Computed values

Within PBE+D3(BJ), MoNbS2Se2 [P3m1] is found to have a density of states within about 0.4 eV of the Fermi energy of 0.386 states/eV per atom.
Within optB88-vdW, Zr-site Pb (site 3 of 3) in monoclinic Zr$_2$TiN$_3$ [P2/m] (1 in 8) (remark: doubtful: it includes the strain energy of another functional's geometry) is found to have a substitution energy E$_{sub}$ of 6.9 eV.
Within SevenNet-l3i5 (machine-learned potential), tetragonal CsSeO$_4$(001) [I4$_1$/amd] (7.3 Å film) is found to have a surface energy of 0.1 J m-2.
A two-dimensional crystal of monoclinic Sn$_2$BiSb$_3$Te$_8$ [Cm] (1 layer) was studied in rev-vdW-DF2, where its average nearest-neighbor distance ⟨d$_{NN}$⟩ equals 3.066 Å, its distance between the outermost atomic planes equals 11.23 Å, its lattice constant a equals 4.354 Å and its cell length b equals 7.551 Å.
Rh-site Fe in shandite-type Rh$_3$Sn$_2$S$_2$ (16.7% Fe) was studied in DFT-PBEsol (remark: doubtful), where its lattice constant a equals 5.580 Å, its c equals 13.23 Å, its average distance from the dopant site to its 2 nearest neighbors equals 2.168 Å and its per-atom volume change ΔV/V$_0$ equals -2.168 %.
Within DFT-PBEsol, δ-AuSn(10$\bar{1}$0) (7.5 Å film) is found to have an average nearest-neighbor distance ⟨d$_{NN}$⟩ of 2.777 Å, a geometric slab thickness excluding atomic radii of 5.789 Å and a separation of the closest pair of atoms of 2.768 Å.
Sn substituting for Hf in rock-salt HfN [Fm-3m] (12.5% Sn) was studied in DFT-PBE, where its density of states within about 0.4 eV of the Fermi energy equals 0.301 states/eV per atom.
Within DFT (r2SCAN), a (010)-oriented surface of orthorhombic molybdenum diphosphide (MoP$_2$) [Cmc2$_1$] (5.6 Å film) is found to have a density of states within about 0.2 eV of the Fermi energy of 0.501 states/eV per atom.
Within DFT-PBEsol, orthorhombic NaGeNO [Pca2$_1$] is found to have a lattice constant a of 5.616 Å, a cell length b of 7.430 Å, a c of 5.050 Å, a crystallographic density D$_x$ of 3.960 g/cm³, an average nearest-neighbor distance ⟨d$_{NN}$⟩ of 1.912 Å and a separation of the closest pair of atoms of 1.751 Å.
monoclinic ordered Zr$_{0.5}$Ti$_{0.5}$O$_2$(001) [P2/c] (7.6 Å film) was studied in DFT (LDA) (remark: doubtful: it includes the strain energy of another functional's geometry), where its surface energy equals 1.4 J m-2.
corundum-type indium oxide was studied in RPBE, where its V/N equals 14 Å3/atom. In the lab, it shows a volume of 12.61 Å³/atom (diffraction).
orthorhombic TiTaO$_4$ [Cmmm] was studied in DFT-PBE, where its V/N equals 11 Å3/atom.